* spinel cadmium chromium selenide [Fd3̄m, No. 227]: r2SCAN meta-GGA pressure derivative of the band gap 25.6 meV/GPa, theoretical V(dE_g/dV) -1.88 eV, theoretical rate of change of the minimum vertical gap with the natural logarithm of volume 2.21 eV, fractional change in magnetic moment per fractional change in volume 0.46, incompressibility K 73.2 GPa [experiment: bulk modulus = 81 GPa (powder, 300 K, synchrotron XRD in helium)]
* TiCrFeAl [F4̄3m, No. 216]: r2SCAN meta-GGA pressure derivative of the band gap -13.5 meV/GPa, theoretical V(dE_g/dV) 1.93 eV, theoretical rate of change of the minimum vertical gap with the natural logarithm of volume 2.00 eV, fractional change in magnetic moment per fractional change in volume 1.19, incompressibility K 143 GPa
* Ca(VO)₂(PO₄)₂ [Fdd2, No. 43]: r2SCAN+U pressure derivative of the band gap -14.7 meV/GPa, theoretical V(dE_g/dV) 1.78 eV, theoretical rate of change of the minimum vertical gap with the natural logarithm of volume 2.22 eV, fractional change in magnetic moment per fractional change in volume 0.32, incompressibility K 121 GPa
* V2OF7 [Cm]: r2SCAN+U+rVV10 pressure derivative of the band gap 136 meV/GPa, theoretical V(dE_g/dV) -1.02 eV, theoretical rate of change of the minimum vertical gap with the natural logarithm of volume -1.15 eV, fractional change in magnetic moment per fractional change in volume -0.10, incompressibility K 7.5 GPa
* MnMoN2 [P63/mmc]: r2SCAN meta-GGA pressure derivative of the band gap 4.1 meV/GPa, theoretical V(dE_g/dV) -1.07 eV, fractional change in magnetic moment per fractional change in volume 0.32, incompressibility K 259 GPa
* Ba₂Ca₂Sb₂O [I4/mmm, No. 139]: r2SCAN+rVV10 pressure derivative of the band gap -58.0 meV/GPa, theoretical V(dE_g/dV) 2.61 eV, theoretical rate of change of the minimum vertical gap with the natural logarithm of volume 2.61 eV, incompressibility K 45.1 GPa
* Sr2DyNbO6 [P21/c]: r2SCAN meta-GGA (remark: 4f levels left out) pressure derivative of the band gap 15.0 meV/GPa, theoretical V(dE_g/dV) -2.25 eV, theoretical rate of change of the minimum vertical gap with the natural logarithm of volume -2.84 eV, incompressibility K 150 GPa
* La₃InO₆ [Cmc2₁, No. 36]: r2SCAN meta-GGA pressure derivative of the band gap 8.5 meV/GPa, theoretical V(dE_g/dV) -1.01 eV, theoretical rate of change of the minimum vertical gap with the natural logarithm of volume -1.79 eV, incompressibility K 119 GPa